formula & space group & case & theory & remark & result & experiment \\
\hline
Zn2SnTe4 & P-42m & - & DFT-r2SCAN & - & maximum phonon frequency at Γ (simulation cell) 194.9 cm⁻¹ & - \\
Cu2GeS2Se & Imm2 & -1% equibiaxial strain in (001) & DFT-r2SCAN & - & volume 19.2 Å^3/atom & - \\
GdTeCl & P4/nmm & - & DFT-HSE06 & - & CBM effective mass 0.36 m_0 & - \\
Ti6CoCuRh4 & I4/mmm & - & DFT-PBEsol & - & enthalpy of formation -0.57 eV atom⁻¹ & - \\
TaNbSi3C5 & P3m1 & - & DFT-HSE06 & - & bulk elastic modulus 215 GPa & - \\
MgScPt & I4mm & - & DFT-r2SCAN & - & volume 18.6 Å^3/atom & - \\
alpha-AlF3 & R-3c & - & DFT (LDA) & - & enthalpy of formation -3.79 eV atom⁻¹ & formation enthalpy = -1510 kJ/mol (trigonal, 298.15 K) \\
KLi3TiS4 & P-43m & - & PET-MAD-S 1.6+D3(BJ) (machine-learned potential) & without LO-TO splitting & highest Γ-point phonon frequency 479 cm⁻¹ & - \\
CuAg2C3N3Se2S & Cm & - & r2SCAN+D4 & - & mean electronic dielectric constant ε∞ 3.815; directionally averaged long-wavelength refractive index 1.953 & - \\
SrSeS & Cmcm & - & HSE06+D3 & - & calculated energy band gap 1.65 eV & - \\
Cs2Mg2SbBi & P4mm & - & DFT-PBEsol & without LO-TO splitting & highest Γ-point phonon frequency 245 cm⁻¹ & - \\
MgGa2SiN4 & I-42m & at 3 GPa & r2SCAN+D3(BJ) & - & volume 10.7 Å^3/atom & - \\
BeO & P4_2/mnm & - & PBEsol on HSE06 bands+SOC & - & directionally averaged electron mobility at 300 K 431.3 cm² V⁻¹ s⁻¹; ab-plane electron mobility μe at T = 300 K 405.6 cm² V⁻¹ s⁻¹; μe,∥c (300 K) 482.7 cm² V⁻¹ s⁻¹ & - \\
AgIn2PSe2 & I-4m2 & +1% biaxial strain in the (001) plane & WC & - & volume 26.8 Å^3/atom & - \\
pyrochlore Lu2V2O7 & Fd-3m & +2.4% uniaxial strain along [110], other dimensions held & DFT-PBEsol & - & net magnetization 0.18 Bohr magnetons per atom & unstrained Lu2V2O7 (pyrochlore, Fd-3m): saturation moment per atom = 0.169 μB (4.2 K) \\
KCl2 & I4/mmm & - & mBEEF & - & enthalpy of formation -1.53 eV atom⁻¹ & - \\
Hf2SnPtSe8 & P2/m & - & r2SCAN+D3(BJ) & - & volume 24.8 Å^3/atom & - \\
LiAlS2 & I-42d & - & DFT-HSE06 & - & volume 19.7 Å^3/atom & - \\
Ba6InGaO10 & I-42m & +3% equibiaxial strain in (001) & CHGNet 0.3.0 (machine-learned potential) & - & volume 19.2 Å^3/atom & - \\
Ba2GaNbO6 & Fm-3m & +3% biaxial strain parallel to (111), zero out-of-plane strain & DFT-PBEsol & - & lowest ω_opt(Γ) (< 0 if imaginary) 104.9 cm⁻¹; mean electronic dielectric constant ε∞ 5.207; directionally averaged long-wavelength refractive index 2.282; linear birefringence (e-ray index minus o-ray index) -0.017 & - \\
CdInGaTe2S2 & P1 & - & DFT-r2SCAN & - & volume 29.2 Å^3/atom & - \\
MgCd4Se5 & I-4m2 & - & BEEF-vdW & - & bulk elastic modulus 42 GPa & - \\
Cu2CdSiSe4 & Pmn2_1 & under uniaxial strain of +1% in the [010] direction & DFT-PBEsol & - & energy difference ΔE with respect to the unstrained lattice 0.463 meV per atom; uniaxial stress (tension positive) 0.678 GPa & - \\
AlSb & - & under uniaxial strain of -1% in the [110] direction & DFT-HSE06 & - & volume 29.2 Å^3/atom & unstrained AlSb (F-43m): volume = 28.86 Å³/atom (diffraction) \\
Mg2SSe & R-3m & - & RS-DDH & - & calculated energy band gap 3.10 eV & - \\
Ti2Zr2GeSi & P4mm & - & MACE-MPA-0 (machine-learned potential) & - & volume 18.1 Å^3/atom & - \\
LaHf2NbO8 & I-4 & - & DFT-PBEsol & doubtful & CBM effective mass 1.83 m_0 & - \\
Mg4Cu3Ga & P4/mmm & - & DFT-PBEsol & - & bulk resistivity at room temperature 7.8 μΩ-cm & - \\
Y2CN2O2 & P-3m1 & - & DFT-PBEsol & without LO-TO splitting & highest Γ-point phonon frequency 2135 cm⁻¹ & - \\
Cs2Rb2KNa3S4 & Fmm2 & - & DFT-PBEsol & - & aggregate compressional wave velocity VP 3.327 km s⁻¹; vt (polycrystal) 1.786 km s⁻¹; Debye temperature from elastic constants 191.6 K & - \\
wurtzite-kesterite Cu2ZnSiS4 & - & +2% [100] uniaxial strain, lateral dimensions fixed & PET-OMat-S (machine-learned potential) & - & energy difference ΔE with respect to the unstrained lattice 3.403 meV per atom; uniaxial stress (tension positive) 2.953 GPa & - \\
LuGaO3 & R32 & - & DFT-r2SCAN & - & ρ 8.376 g/cm^3; mean nearest-neighbor separation 2.047 Å; lattice constant a 5.323 Å; unit-cell parameter c 14.19 Å; mean distance d_avg of the 6 nearest atoms from the Lu site 2.218 Å & LuGaO3 (phase not stated): density = 8.8 g/cm³ \\